Crystal	Space group	System	observed	Functional	Remark	Result
MgTe	F-43m	-	-	DFT-PBE	-	compression modulus 33 GPa
monoclinic CoPdGe<sub>2</sub>	P2<sub>1</sub>, #4	-	-	SevenNet-l3i5 (machine-learned potential)	-	softest optical mode frequency at q = 0 (negative if unstable) 76.80 cm-1
rhombohedral ordered Sn<sub>0.125</sub>Si<sub>0.875</sub>C	R3m, #160	-1% uniaxial deformation along [11-20]	-	GFN1-xTB (tight binding)	-	orientationally averaged effective hole mass (harmonic average) 1.372 m0
tetragonal Y<sub>2</sub>PdInSi<sub>4</sub>	P4/mmm, #123	-	-	DFT-PBEsol	-	E<sub>f</sub> -0.45 eV atom⁻¹
tetragonal iron difluoride	P4<sub>2</sub>/mnm, #136	+2% axial strain along [110] at fixed cross-section	unstrained FeF2 (P42/mnm): ordered moment 4 μB (for Fe, 23 K)	DFT (LDA)	not the ground state	DOS within ~0.2 eV of E<sub>F</sub> 0.589 states/eV per atom; spin polarisation in the vicinity of the Fermi level -100 %; largest local magnetic moment (spin contribution) 3.796 μB
cubic titanium monoarsenide	F-43m, #216	-	-	PET-OMat-S (machine-learned potential)	-	total energy with respect to the P63/mmc structure 645.7 meV/atom
monoclinic ordered Ga<sub>1.5</sub>Al<sub>0.5</sub>O<sub>3</sub>	Cm, #8	biaxial ε<sub>∥</sub> = -1.6%, (001) plane	-	DFT-PBEsol	-	volume per atom 10.1 Å^3/atom
cubic AsTe	Fm-3m, #225	biaxial ε<sub>∥</sub> = +0.5%, (001) plane	-	rev-vdW-DF2	-	DOS within ~0.2 eV of E<sub>F</sub> 0.578 states/eV per atom; mean Fermi velocity ⟨v<sub>F</sub>⟩ 14.30 10⁵ m/s; E(ε) − E(0) 0.655 meV/atom; average in-plane stress (σ<sub>xx</sub> + σ<sub>yy</sub>)/2 (tensile > 0) 0.757 GPa
ThCr2Si2-type LaCo<sub>2</sub>P<sub>2</sub>	-	-	-	DFT-PBE	-	direction-averaged resistivity scaling figure of merit (ρ<sub>0λ</sub>) 13.28 10⁻¹⁶ Ω m²; basal-plane resistivity scaling figure of merit (ρ<sub>0λ</sub>) 13.47 10⁻¹⁶ Ω m²; c-axis resistivity–mean free path product 12.93 10⁻¹⁶ Ω m²
orthorhombic Fe<sub>2</sub>PtNi<sub>5</sub>	Pmmm, #47	biaxial ε<sub>∥</sub> = -3.6%, (100) plane	-	PET-OMat-S (machine-learned potential)	-	E(ε) − E(0) 26.21 meV/atom; average in-plane stress (σ<sub>xx</sub> + σ<sub>yy</sub>)/2 (tensile > 0) -10.12 GPa
hexagonal molybdenum monocarbide	P6<sub>3</sub>/mmc, #194	-	MoC (phase not stated): density 8.5 g/cm³ (pycnometry)	DFT-PBE	-	crystallographic density D<sub>x</sub> 8.533 g cm⁻³; ⟨d<sub>NN</sub>⟩ 2.207 Å; lattice parameter along the a axis 2.914 Å; unit-cell parameter c 5.712 Å; average nearest-neighbor distance at the 6-coordinate C site 2.207 Å
GdPd3	Pm-3m	+1.6% biaxial strain in the (110) plane	-	DFT-r2SCAN	doubtful	DOS within ~0.2 eV of E<sub>F</sub> 0.334 states/eV per atom; spin polarisation in the vicinity of the Fermi level -1.77 %
trigonal InGaPAs	P3m1, #156	-	-	PET-OMat-S+D3(BJ) (machine-learned potential)	without LO-TO splitting	top zone-centre optical mode 339 cm-1
CuAu-ordered Ga<sub>0.5</sub>Al<sub>0.5</sub>As	P-4m2, #115	-	-	optB88-vdW	-	v<sub>L</sub> (polycrystal) 5.226 km s⁻¹; transverse elastic wave velocity in the polycrystal 3.066 km s⁻¹; elastic-constant Debye temperature T<sub>D</sub> 351.7 K
cubic Nd<sub>4</sub>FeHg	F-43m, #216	-	-	DFT-PBE	-	lattice parameter along the a axis 13.82 Å
tetragonal Ag<sub>2</sub>NiSn	P4/nmm, #129	biaxial ε<sub>∥</sub> = -3%, (001) plane	-	DFT-PBEsol	-	lattice parameter along the a axis 4.064 Å; unit-cell parameter c 7.753 Å; crystallographic density D<sub>x</sub> 10.20 g cm⁻³; ⟨d<sub>NN</sub>⟩ 2.696 Å; d<sub>min</sub>(Ag–first shell) 2.714 Å; longest Ag–neighbour distance in the first coordination sphere 3.419 Å
Bi<sub>5</sub>SbSeTe<sub>8</sub>	-	2D sheet, in-plane ε<sub>xx</sub> = ε<sub>yy</sub> = +2%	-	MS2	-	orientationally averaged effective hole mass (harmonic average) 0.625 m0; E(ε) − E(0) 5.657 meV/atom; mean in-plane stress (σ<sub>xx</sub> + σ<sub>yy</sub>)/2 (negative in compression) 1.382 N/m
monoclinic PbGeSSe	Pm, #6	biaxial ε<sub>∥</sub> = -2.4%, (001) plane	-	rev-vdW-DF2	-	E(ε) − E(0) 9.778 meV/atom; average in-plane stress (σ<sub>xx</sub> + σ<sub>yy</sub>)/2 (tensile > 0) -2.617 GPa
trigonal GaAl<sub>2</sub>PAs<sub>2</sub>	P3m1, #156	biaxial ε<sub>∥</sub> = +1.5%, (0001) plane	-	DFT-PBE	-	ε<sub>⊥</sub> (normal to the (0001) plane) -0.680 %
hexagonal diamond elemental silicon	P6<sub>3</sub>/mmc, #194	-	Si (Fd-3m): longitudinal speed of sound 8.97 km/s; Si (cubic, Fd-3m): transverse speed of sound 5.3 km/s; Si (phase not stated): Debye temperature 647 K (elastic-limit (low-temperature) value, semiconducting phase)	DFT-r2SCAN	-	v<sub>L</sub> (polycrystal) 9.020 km s⁻¹; transverse elastic wave velocity in the polycrystal 5.433 km s⁻¹; elastic-constant Debye temperature T<sub>D</sub> 657.7 K
rock-salt CsBr	Fm-3m	-	CsBr (Pm-3m): formation enthalpy -406 kJ/mol (298 K)	DFT-PBEsol	-	E<sub>f</sub> -1.91 eV atom⁻¹
tetragonal ordered In<sub>0.8</sub>Ga<sub>0.2</sub>As	I-4m2, #119	-	-	DFT-PBE	-	polycrystalline shear modulus in the Voigt-Reuss-Hill approximation 26.99 GPa; E<sub>VRH</sub> 68.68 GPa; elastic tensor component C<sub>11</sub> 91.06 GPa; elastic tensor component C<sub>12</sub> 21.18 GPa; elastic tensor component C<sub>13</sub> 38.19 GPa; elastic tensor component C<sub>33</sub> 74.88 GPa
orthorhombic HfZr<sub>2</sub>TiO<sub>8</sub>	Cmm2, #35	-	-	PET-OMAD-S+D3(BJ) (machine-learned potential)	-	volume per atom 11.8 Å^3/atom
tetragonal lithium calcium orthosilicate	I-42m, #121	at 5 GPa	Li2CaSiO4 (I-42m) at ambient pressure: volume 10.33 Å³/atom (diffraction)	PET-MAD-S 1.6 (machine-learned potential)	-	volume per atom 9.7 Å^3/atom
15R-carborundum	-	-	a = 3.073, c = 37.7 Å (15R1 (cchch stacking), hexagonal axes), density 3.21 g/cm³ (15R)	DFT-PBEsol	-	lattice parameter along the a axis 3.080 Å; unit-cell parameter c 37.79 Å; crystallographic density D<sub>x</sub> 3.216 g cm⁻³; ⟨d<sub>NN</sub>⟩ 1.886 Å; d<sub>min</sub>(Si–first shell) 1.885 Å; longest Si–neighbour distance in the first coordination sphere 1.895 Å
orthorhombic diantimony triselenide	Pnma, #62	biaxial ε<sub>∥</sub> = -1.5%, (100) plane	-	PBE+D3(BJ)	-	longest Se–neighbour distance in the first coordination sphere 2.774 Å; ε<sub>⊥</sub> (normal to the (100) plane) 1.575 %
tetragonal ScYN<sub>2</sub>	P4/mmm, #123	same cell size and shape as ScInN<sub>2</sub>	-	DFT-PBE	doubtful	softest optical mode frequency at q = 0 (negative if unstable) -145.7 cm-1
ZrSnSe<sub>4</sub>	-	2D sheet, in-plane ε<sub>xx</sub> = ε<sub>yy</sub> = +1.5%	-	DFT-HSE06	doubtful: the gap is so narrow that the bands may be crossed or inverted	calculated electronic band gap 0.14 eV
ThIn4C4	I4/m	-	-	r2SCAN+SOC	doubtful: it includes the strain energy of another functional's geometry	E<sub>f</sub> 0.59 eV atom⁻¹
trigonal Pb<sub>4</sub>Ta<sub>2</sub>O<sub>9</sub>	P-3m1, #164	-	-	DFT-PBE	-	E<sub>f</sub> -1.89 eV atom⁻¹
rhombohedral FeCuSi<sub>4</sub>	R-3m, #166	-	-	PET-OMat-S (machine-learned potential)	-	compression modulus 135 GPa
monoclinic Na<sub>6</sub>LiAgS<sub>4</sub>	C2/m, #12	-	-	DFT-PBEsol	-	E<sub>f</sub> -0.97 eV atom⁻¹